Crystal; Space group; System; Functional; Remark; E_vac − E_CBM [eV]; experiment
ScAlN₂; P3m1, trigonal; (112̄0) surface plane, 8.3 Å thin film; GGA-PBE; -; 2.17; -
Li₂ClF; P4/mmm, tetragonal; (110) surface plane, 11.8 Å thin film; AM05; -; 0.45; -
Sb₂SSeTe; R3m, rhombohedral; two-dimensional (2D) nanosheet, 1-layer; LAK; doubtful; 4.29; -
α-Sn; -; (001) surface plane, slab thickness 9.8 Å, H-passivated; PBEsol+D3; -; 4.17; -
alpha-GeSe; Pnma, orthorhombic; two-dimensional (2D) nanosheet, 4-layer; DFT-LDA; -; 3.95; GeSe (Pnma): electron affinity 4.27 eV (ionisation energy less the band gap)
BiSbSeTe₂; C2/m, monoclinic; two-dimensional (2D) nanosheet, 1-layer; PBE+D3; -; 4.50; -
Ga₄SeS₃; -; two-dimensional (2D) nanosheet; WC; doubtful; 3.83; -
InGa₂As₂Sb; P3m1, trigonal; (112̄0) surface plane, 6.4 Å thin film; DFT-LDA; -; 4.82; -
Sn₃PtS₂Se₆; -; two-dimensional (2D) nanosheet; HSE03; doubtful; 4.88; -
GeSi₄; C2/m, monoclinic; (100) surface plane, slab thickness 11.3 Å, H-passivated; DFT-LDA; -; 3.87; -
MgHg2S2Se; P3m1; (11-20) surface, 6.3 Å film; GGA-PBE; -; 4.19; -
Ga₂NP; P3m1, trigonal; (112̄0) surface plane, 5.3 Å thin film; GGA-PBE; -; 4.43; -
CsI; Fm-3m; (110) surface, 8.1 Å film; PBE+D3(BJ); -; 1.68; CsI (Pm-3m): electron affinity 0.1 eV
LiCuBr₂; Pmn2₁, orthorhombic; (100) surface plane, 4.0 Å thin film; HSEsol; -; 2.43; -
Si₃H; -; two-dimensional (2D) nanosheet; GGA-PBEsol; -; 3.77; -
NaLi₂Sc₃N₃Cl₃; Cm, monoclinic; (010) surface plane, 5.0 Å thin film; HSEsol; -; 2.45; -